First-principles data

Calculations on a film with its surfaces parallel to the (101̄1) planes of NbLiO₃ (about 9 Å thick, with Se for the outermost O) with PBE yield an ionization energy of 6.64 eV.
With PBEsol, we obtain for a (001) slab of Be₂Na₂O₃ in No. 14 (7.4 Å film) an ionization energy of 4.67 eV.
Calculations on a (010) slab of Pb₂SnS₃ in No. 71 (8.8 Å film) with LDA yield an ionization energy of 4.31 eV.
Calculations on a freestanding sheet of TiHfS₂Se₂ in No. 10 (1 layer) with r²SCAN+D3(BJ) yield an ionization energy of 5.78 eV.
Calculations on the (11-20) surface of Pb3SSeTe in P3m1 (4.3 Å film) with PBEsol yield an ionization energy of 4.69 eV.
Calculations on a freestanding sheet of SnTe in No. 166 (1 layer) with r2SCAN yield an ionization energy of 4.60 eV.
Experiment gives GeSe (orthorhombic layered, Pnma) an ionisation energy of 5.48 eV (XPS). With HSE06@PBE, we obtain for a freestanding sheet of orthorhombic GeSe (2 layers) an ionization energy of 4.79 eV.
Experimentally, SnO (P4/nmm) has an ionisation energy of 4.65 eV (film, p-type, measured in air, photoelectron spectroscopy in air). With revPBE+D3(BJ), we obtain for a sheet of alpha-SnO in P4/nmm (2 layers) an ionization energy of 4.39 eV.
Calculations on a freestanding sheet of In₆Se₅S with LDA (remark: doubtful) yield an ionization energy of 6.21 eV.
Calculations on the (11-20) surface of Al2AsP in P3m1 (7.9 Å film) with HSE06@PBE yield an ionization energy of 6.08 eV.
Calculations on a (112̄0) slab of BiNaS₂ in No. 166 (6.1 Å film) with LDA yield an ionization energy of 4.63 eV.
With HSE06, we obtain for a sheet of 2H-WSSe in P63mc (1 layer) (remark: doubtful) an ionization energy of 6.17 eV.
Calculations on a (101̄0) slab of PbSi₅C₆ in No. 157 (9.6 Å film) with PBE yield an ionization energy of 5.84 eV.
With LAK, we obtain for a (112̄0) slab of Sn₂SeTe in No. 166 (4.3 Å film) an ionization energy of 4.78 eV.
In experiments on the (110) surface of InP (F-43m), the ionisation energy is 5.69 eV (zincblende, (110) face, 300 K, photoemission). With PBE, we obtain for a (110) slab of InP (12.6 Å film) an ionization energy of 5.20 eV.
Calculations on a (112̄0) slab of Zn₃Hg₂S₄Se in No. 160 (5.9 Å film) with PBE yield an ionization energy of 5.97 eV.
With r2SCAN, we obtain for a (112̄0) slab of NiMgKO₆I in No. 149 (10.4 Å film) an ionization energy of 6.03 eV.
With HSE06@PBE, we obtain for a freestanding sheet of ZnCd₂Cl₆ in No. 12 (1 layer) an ionization energy of 8.87 eV.
In experiments on InSb (F-43m), the ionisation energy is 4.8 eV (sum of gap and electron affinity). Calculations on a (101̄0) slab of wurtzite InSb (12.1 Å film) with HSE06 yield an ionization energy of 4.91 eV.
With PBE, we obtain for a (112̄0) slab of Al₂InScN₄ in No. 156 (8.3 Å film) an ionization energy of 4.78 eV.
With PBE0@PBE, we obtain for a sheet of CdCl2 in R-3m (1 layer) an ionization energy of 9.35 eV.
With rev-vdW-DF2, we obtain for a freestanding sheet of BN in No. 42 (3 layers) an ionization energy of 5.88 eV.
Calculations on a (101̄0) slab of GaInCu₂O₄ in No. 164 (8.2 Å film) with PBEsol yield an ionization energy of 5.03 eV.
With PBEsol, we obtain for a (101̄0) slab of CdZn₂Mg₃O₆ in No. 157 (14.9 Å film) an ionization energy of 5.89 eV.